Simulation summary

1. C7H3ClN2O2 (No. 2): DD-PBE0 theoretical direct band gap 5.384 eV
2. MoPSb (No. 36), biaxially strained by -2.4% in the (100) plane: DFT-r2SCAN density of states within about 0.2 eV of the Fermi energy 0.219 states/eV per atom, strain energy 19.67 meV per atom, mean in-plane stress (negative in compression) -7.415 GPa
3. CH8AsN3O4 (P21/c): DSH theoretical direct band gap 8.277 eV
4. Co4WNb (No. 216): DFT (LDA) density of states within about 0.2 eV of the Fermi energy 1.790 states/eV per atom, spin polarization ratio near the Fermi energy -10.33 %, highest spin moment of any atom 0.284 μB
5. Zn3Au5 (No. 123), P = 5 GPa: HISS volume 15.6 Å3/atom
6. Sn3Cu2In2 (No. 139): PET-OMat-S (machine-learned potential) (remark: without LO-TO splitting) top zone-centre optical mode 113 cm⁻¹
7. ScGeNO2 (Imma), on the lattice of ScTiNO2: DFT-HSE06 mean nearest-neighbor separation 1.982 Å, average nearest-neighbor distance at the 6-coordinate Ge site 1.960 Å
8. MnFe2Al (P4/mmm): HISS (remark: doubtful) volume 14.3 Å3/atom
9. VCu2NaS4 (No. 111): DFT (LDA) theoretical band-gap energy 0.86 eV
10. C12H16Cl4N2O6Pt (No. 2), P = 2 GPa: HISS theoretical direct band gap 3.112 eV
11. Pd7Ge2Si2 (No. 156): SevenNet-l3i5 (machine-learned potential) (remark: doubtful: it relaxed to a cell whose proportions differ from the given one's by over 8%) volume 16.0 Å3/atom
12. Al4PtNiCo2 (No. 25): MACE-MPA-0 (machine-learned potential) (remark: without LO-TO splitting) top zone-centre optical mode 356 cm⁻¹
13. Mo3WN4 (No. 12), -1% [001] uniaxial strain: SevenNet-0 (machine-learned potential) strain energy 0.939 meV per atom, tension-positive uniaxial stress -2.948 GPa
14. InB3N2As2 (No. 8), P = 3 GPa: OFR2 density of states within about 0.2 eV of the Fermi energy 0.203 states/eV per atom
15. FePdPt2Ni4 (P-4m2), at 12 GPa: CHGNet 0.3.0 (machine-learned potential) volume 12.0 Å3/atom
16. TeO3 (No. 114): rev-vdW-DF2 strong optical absorption onset E_onset at 10 μm⁻¹ 1.334 eV, reflectivity R(λ = 589 nm) 23.55 %, n at 589 nm 2.549, extinction coefficient κ (λ = 589 nm) 0.862, n at 193 nm 2.276, extinction coefficient κ (λ = 193 nm) 0.961
17. Cu2SiSe3 (Cc): DFT-PBEsol effective mass of electrons 0.06 m_0
18. Rb3RhH6 (Fm-3m), at 6 GPa: WC theoretical direct band gap 3.388 eV
19. Al3Ga3N4As2 (No. 156), at the lattice parameters of Ga3Al3N4P2: DFT-r2SCAN mean nearest-neighbor separation 1.997 Å, average nearest-neighbor distance at the 4-coordinate As site 2.304 Å
20. Lu2O3 (Cmcm), -2% biaxial strain in the (010) plane: DFT-HSE06 strong optical absorption onset E_onset at 10 μm⁻¹ 5.323 eV, reflectivity R(λ = 589 nm) 11.78 %, n at 589 nm 2.045, extinction coefficient κ (λ = 589 nm) 0.000, n at 193 nm 2.435, extinction coefficient κ (λ = 193 nm) 0.264 [measured: unstrained Lu2O3 (C, Ia-3): refractive index 1.927 (at 589 nm)]
21. PdNa2Br6 (No. 148), at the lattice parameters of Na2PdCl6: HSE06+D3(BJ) theoretical direct band gap 1.928 eV
22. RuTiSr2O6 (No. 123), P4/mmm atomic arrangement with 33% mixed pairs: mBEEF density of states within about 0.4 eV of the Fermi energy 0.343 states/eV per atom
23. LiNbS2 (P-6m2): DFT-PBEsol volume 15.8 Å3/atom [measured: LiNbS2 (P63/mmc): volume 15.49 Å³/atom (diffraction)]
24. ZrAl2PbO6 (No. 38): DFT-PBEsol (remark: doubtful) hole effective mass m_h* harmonically averaged over directions 1.239 m_0